Calculated properties

trigonal TaGeSi (space group #153) by PBEsol => calculated E_gap 0.00 eV; vs measured: TaGeSi (phase not stated): band gap = 0 eV (metallic, no gap)
monoclinic Zn2Cd6S3Se5 (space group #8) by HSE06 => calculated E_gap 1.71 eV
Si7Ge (space group P-43m) by HSEsol => calculated E_gap 0.89 eV
trigonal Cd2HgSeTe2 (space group #156) by r²SCAN => calculated E_gap 0.32 eV
6H-ZnS (space group P63mc) by HSE06@PBE => calculated E_gap 3.19 eV; vs measured: band gap = 3.84 eV (6H)
Sn2Ge2SeS7, ultrathin sheet by HSE03 => calculated E_gap 1.44 eV
orthorhombic ordered Si0.5Ge0.5 (space group #44), (010) surface, hydrogen-terminated film, 5.9 Å thick by PBE => calculated E_gap 1.48 eV; vs measured: Si0.5Ge0.5 (alloy, amorphous): optical gap = 1.45 eV (film, hydrogenated a-Si,Ge:H, about 50 at.% Ge, glow discharge, Tauc plot)
Hf2TaNbN4 (space group Pmm2) by LDA => calculated E_gap 0.00 eV
monoclinic BiSb3Te6 (space group #8), ultrathin sheet, 1L by HSE06 => calculated E_gap 1.11 eV; vs measured: bulk BiSb3Te6 (alloy, R-3m): band gap = 0.17 eV (FTIR absorption edge)
Al, (111) thin film, thickness ≈ 12 Å by r²SCAN => calculated E_gap 0.00 eV
rhombohedral BaSrTi2O6 (space group #160) by PBEsol => calculated E_gap 2.06 eV; vs measured: BaSrTi2O6 (alloy, Pm-3m): band gap = 3.46 eV (film, optical absorption edge)
LaSi2TaO8 (space group I-4m2) by LAK => calculated E_gap 3.62 eV
monoclinic Al5GaAs2Sb4 (space group #5) by LDA => calculated E_gap 0.84 eV
orthorhombic CuAl5 (space group #65) by PBEsol => calculated E_gap 0.00 eV
rutile GeO2 (space group P42/mnm), (100) surface, 8.9 Å film by PBEsol => calculated E_gap 2.22 eV; vs measured: bulk GeO2 (rutile, P42/mnm): band gap = 4.68 eV (10 K, optical absorption)
monoclinic ordered Ge0.5Si0.5O2 (space group #4), (001) surface, 21.4 Å thick film by PBE => calculated E_gap 2.58 eV